formula & symmetry & system & method & remark & result & measured \\
\hline
BaPd2Ag4 & I4/mmm & (100) surface, 3.5 Å film & hybrid DFT (HSE06) & - & density of states within about 0.2 eV of the Fermi level 0.459 states/eV per atom & - \\
CaZnPb & - & (101̄0) thin film, roughly 12 Å in thickness, outermost Zn sites occupied by Ga & DFT (PBEsol) & - & density of states within about 0.2 eV of the Fermi level 0.569 states/eV per atom & - \\
Ni2CuAl4 & R-3m & (11-20) surface, 4.1 Å film & hybrid DFT (HSE06) & - & work function 4.67 eV & - \\
wurtzite CdTe & P63mc & Ir substituting for Cd, 1 in 18 & hybrid DFT (HSE06) & doubtful: the step to a band edge, which was taken from another method's bands, may not hold here & computed widest gap near the Fermi level 0.971 eV; computed gap between filled and empty levels 0.971 eV & CdTe (wurtzite, P63mc): band gap = 1.53 eV (nanostructure, micro-photoluminescence) \\
W3Mo2Ni & Amm2 & (110) surface, 7.8 Å film & EAM (force field) & - & surface energy 2.67 J/m2 & - \\
MgSb₂F₈ & C2/m & atomically thin sheet, 2-layer & PBEsol+D3(BJ) & - & electron affinity 1.69 eV & - \\
HfPd2Ag & P4/mmm & Ta substituting for Hf, 1 in 8 & DFT (r2SCAN) & - & lattice constant a 3.405 Å; lattice constant c 5.787 Å; mean distance from the doped site to its 10 nearest neighbours 2.785 Å; change in volume per atom -0.510 % & - \\
WCo₄Al & P3̄m1 & (101̄0) surface, slab thickness = 8.0 Å & hybrid DFT (HSE06) & doubtful: it includes the strain energy of another functional's geometry & surface energy 1.95 J/m2 & - \\
Zr₃TiSb₂As₂ & P3m1 & - & DFT (PBEsol) & - & density of states within about 0.4 eV of the Fermi level 0.360 states/eV per atom & - \\
Cd₃ZnO₄ & Pmn2₁ & phosphorus on the oxygen site (site 2 of 3), 1 in every 16 substituted & DFT (r2SCAN) & - & lattice constant a 7.015 Å; lattice constant b 6.104 Å; lattice constant c 5.752 Å; mean distance from the doped site to its 4 nearest neighbours 2.455 Å; change in volume per atom 2.508 % & - \\
Sc₄Zr₅ & I4/mmm & (110) surface, slab thickness = 13.5 Å & DFT (PBEsol) & - & density of states within about 0.2 eV of the Fermi level 1.598 states/eV per atom & - \\
Hf₃PTe₃ & P2₁/m & iodine on the tellurium site (4-fold site), 1 in every 12 substituted & hybrid DFT (HSE06) & - & density of states within about 0.4 eV of the Fermi level 0.274 states/eV per atom & - \\
BaMgBiF & P4/nmm & (100) surface, slab thickness = 9.3 Å & r²SCAN+D3(BJ)-ATM & - & electron affinity 2.14 eV & - \\
KAg₃ZrSe₄ & P4̄3m & - & DFT (PBEsol) & - & bulk modulus 35 GPa & - \\
Sr₂Pd₄P₃Sb & P4̄m2 & lead on the antimony site, 1 in every 4 substituted & PET-OMAD-S (machine-learned potential) & - & substitution energy 0.68 eV & - \\
La2RhAu3Zn4 & P-4m2 & neutral Rh-on-Au antisite (5-fold site), 30-atom cell, from the pure elements & DFT (PBEsol) & - & formation energy 0.13 eV & - \\